First-principles data

formula  symmetry  case  measured  method  remark  result
epsilon-MoO₃  -  under biaxial strain of -1% in the (001) plane  unstrained MoO3 (Pnma): volume = 12.69 Å³/atom (diffraction)  r2SCAN+rVV10  -  atomic volume 12.2 Å³/atom
Ag₃PTe₄  P4̄3m  -  -  HSE06 hybrid DFT  -  DOS within ~0.2 eV of EF 0.279 states/eV per atom
C7H11NO4  P21  at 1 GPa  -  HSE06+D3(BJ)  -  calculated lowest direct band-gap energy E_dir 6.357 eV
C₁₈H₁₄O₂Se₂  P1̄  under biaxial strain of +3% in the (001) plane  -  HSE06+D3  -  calculated band gap 1.46 eV
PbAlTa₄  I422  -  -  rev-vdW-DF2  doubtful: it includes the strain energy of another functional's geometry  E_form 0.44 eV atom⁻¹
PdCo₂V₄Mn  I4/mmm  -  -  DFT (PBEsol)  without LO-TO splitting  highest Γ-point phonon frequency 333 cm-1
CoI₂  -  ultrathin sheet, with the lattice vectors of CdI₂  -  MS2  -  ionization potential (IP) 6.29 eV
MoTa₆  I4/mmm  -  -  LDA (VWN)  -  DOS within ~0.2 eV of EF 1.209 states/eV per atom
SnSc₂ZnO₆  R3  -  -  r2SCAN meta-GGA  -  calculated lowest direct band-gap energy E_dir 3.729 eV
C₁₆H₆F₄N₂O₂  P2₁/c  -  -  HSE06+D3(BJ)  -  calculated band gap 1.69 eV
AlGa₃N₄  P3m1  uniaxially strained by +1.6% along [0001], zero transverse strain  -  r2SCAN meta-GGA  -  CBM effective mass 0.21 mₑ
Al₄NiCo₂Ir  R3̄m  -  -  HISS  -  calculated band gap 0.00 eV
Cu₂BaSiSe₄  I222  +0.8% axial strain in the [100] direction  -  DFT (PBEsol)  -  atomic volume 24.2 Å³/atom
Co2Pt3Ni2  I4mm  -  -  DFT (PBEsol)  -  DOS within ~0.2 eV of EF 1.141 states/eV per atom; spin polarization near EF -59.32 %; max. atomic spin moment ms 1.926 μ_B
NiLaAs₂  P4/nmm  under biaxial strain of +2% in the (001) plane  -  r2SCAN meta-GGA  -  cell parameter a 4.094 Å; c-axis length 9.886 Å; crystallographic density Dx 6.964 g cm⁻³; ⟨dNN⟩ 2.698 Å; minimum first-shell distance around La 3.169 Å; largest La–ligand distance in the first coordination shell 3.250 Å
Al₂Fe₃Ge  P3̄m1  with the lattice vectors of Fe₃Al₂Si  -  r2SCAN-L  -  magnetic moment 0.16 μB/atom